{"formula": "Fe5Ga2Si", "sg": "I4/mmm", "case": "+1.5% biaxial strain in the (001) plane", "xc": "PBEsol", "length of lattice vector a [Å]": 3.993, "c-axis length [Å]": 11.12, "D_calc [g cm⁻³]": 8.367, "mean nearest-neighbor separation [Å]": 2.407, "shortest Si–neighbor distance in the first coordination shell [Å]": 2.389, "d_max from Si to its first coordination shell [Å]": 2.389}
{"formula": "C54 TiGe2", "sg": "Fddd", "case": "biaxially strained by -0.5% in the (010) plane", "xc": "r2SCAN", "length of lattice vector a [Å]": 5.020, "lattice parameter b [Å]": 8.637, "c-axis length [Å]": 8.688, "D_calc [g cm⁻³]": 6.810, "mean nearest-neighbor separation [Å]": 2.605, "shortest Ge–neighbor distance in the first coordination shell [Å]": 2.605, "observed": "TiGe2 (Fddd): a = 8.618, b = 5.037, c = 8.796 Å (powder XRD, on the paper's own axes); unstrained TiGe2 (TiSi2 type, Fddd): density = 6.69 g/cm³ (X-ray)"}
{"formula": "trigonal magnesium mercury selenide (MgHg2Se3)", "sg": "P-3m1", "xc": "r2SCAN", "length of lattice vector a [Å]": 4.013, "c-axis length [Å]": 9.830, "D_calc [g cm⁻³]": 8.023, "mean nearest-neighbor separation [Å]": 2.810}
{"formula": "SrB2PtO6", "sg": "R-3", "case": "-3.6% biaxial strain in the (0001) plane", "xc": "HSE06", "length of lattice vector a [Å]": 4.681, "c-axis length [Å]": 17.69, "D_calc [g cm⁻³]": 5.941, "mean nearest-neighbor separation [Å]": 1.539, "shortest Pt–neighbor distance in the first coordination shell [Å]": 1.984, "d_max from Pt to its first coordination shell [Å]": 1.984}